Simulation summary

Experiment gives AlSb (F-43m) a volume of 28.86 Å³/atom (diffraction). At the HSE06 level, wurtzite aluminum antimonide shows an atomic volume of 29.4 Å³/atom. According to CHGNet 0.3.0+D3(BJ) (machine-learned potential), monoclinic titanium dibromide (C2/m) has an atomic volume of 22.9 Å³/atom. When Ni3Sn4 (C2/m) is measured, the volume is 17.86 Å³/atom (diffraction). At the r2SCAN+rVV10 level, Ni3Sn4 (P-1) shows an atomic volume of 17.5 Å³/atom. At the r2SCAN level, BeHg3S4 (I-42m) shows an atomic volume of 22.4 Å³/atom. According to r2SCAN, tetragonal Fe<sub>2</sub>GaTi<sub>3</sub> (P4/mmm) has an atomic volume of 13.6 Å³/atom. When Ag4Sc (I4/m) is measured, the volume is 17.58 Å³/atom (diffraction). At the SevenNet-0 (machine-learned potential) level, tetragonal Ag<sub>4</sub>Sc (I4/m) shows an atomic volume of 18.5 Å³/atom. As measured, AsCr3N (I4/mcm) has a volume of 11.59 Å³/atom (diffraction). According to SevenNet-0 (machine-learned potential), antiperovskite AsCr<sub>3</sub>N has an atomic volume of 11.2 Å³/atom. According to r2SCAN+rVV10, hexagonal CaGeZn (P6<sub>3</sub>/mmc) has an atomic volume of 21.3 Å³/atom. At the r2SCAN level, trigonal AgAuCu<sub>3</sub>In<sub>4</sub>Pd<sub>3</sub> (P3m1) shows an atomic volume of 16.6 Å³/atom. According to PBEsol, tetragonal In<sub>2</sub>N<sub>4</sub>SiZn (I-42m) (remark: doubtful: it relaxed to a cell whose proportions differ from the given one's by over 8%) has an atomic volume of 12.7 Å³/atom. According to MACE-MPA-0 (machine-learned potential), Fe4Co (P-3m1) has an atomic volume of 11.6 Å³/atom. According to PBEsol, tetragonal AsBaFHg (P4/nmm) has an atomic volume of 22.5 Å³/atom. At the r2SCAN+rVV10 level, tetragonal Co<sub>2</sub>Mo<sub>4</sub>NbTi<sub>5</sub> (I4/mmm) shows an atomic volume of 15.0 Å³/atom. According to PET-OMat-S (machine-learned potential), orthorhombic ordered Sc<sub>2</sub>AgZn<sub>0.25</sub>Cd<sub>0.75</sub> (Fmm2) has an atomic volume of 20.9 Å³/atom. According to MACE-MPA-0 (machine-learned potential), RbO2Cl (Cmcm) has an atomic volume of 21.3 Å³/atom. According to MACE-MPA-0 (machine-learned potential), V6BC3 (C2/m) has an atomic volume of 10.0 Å³/atom.